Simulation summary

compound  symmetry  case  theory  remark  result  experiment
Al₇InN₅AsP₂  Pm, No. 6  -  HSEsol  -  effective mass of electrons 0.30 m₀  -
CoSrO₆I  P312, No. 149  -  DD-RSH-CAM  -  theoretical band-gap energy 6.9 eV  -
half-Heusler FeTaSb  -  +0.8% biaxial strain in the (111) plane  DFT (PBEsol)  -  E(ε) − E(0) 2.028 meV atom⁻¹; ⟨σ_∥⟩ (tension positive) 2.440 GPa  -
cubic BAs  -  at 3 GPa  DFT (PBEsol)  -  atomic volume 13 Å³/atom  BAs (F-43m) at ambient pressure: volume = 13.63 Å³/atom (diffraction)
RuTaO₄  Cmmm, No. 65  -  PBEsol+SOC  -  DOS within ~0.2 eV of E_F 0.555 states/eV per atom; largest local spin magnetic moment μ_spin 0.657 μB; largest absolute orbital contribution to an atom's magnetic moment 0.080 μB  -
Bi₄SeTe₅  R3̄m, No. 166  -  GFN1-xTB (tight binding)  without LO-TO splitting  highest Γ-point phonon frequency 213 cm⁻¹  -
CuTiZr  P4/mmm, No. 123  -  r2SCAN-L  -  formation enthalpy -0.1 eV per atom  -
Ga₄Pb₃MgO₁₀  P1, No. 1  -  DFT (PBEsol)  -  θ_D from elastic constants 287.1 K  -
InLiCs₂Cl₆  Fm3̄m, No. 225  at 1 GPa  HSE12s  -  theoretical band-gap energy 4.6 eV  -
Al₄Au₄Sc₂YLa  C2/m, No. 12  on the lattice of LaYSc2Au4Ga4  DFT (PBEsol)  -  lowest Γ-point phonon frequency excluding acoustic modes (imaginary reported as negative) 56.12 cm⁻¹  -
1T-NbS2  P-3m1  -  PBEsol+DMFT  -  maximum PM-phase persistent d-shell moment 0.168 μB; largest instantaneous d-shell magnetic moment 1.675 μB; quasi-particle mass in units of the bare band mass 1.120  -
Ba₂STe  R3̄m, No. 166  -  PET-OMAD-S (machine-learned potential)  -  atomic volume 37 Å³/atom  -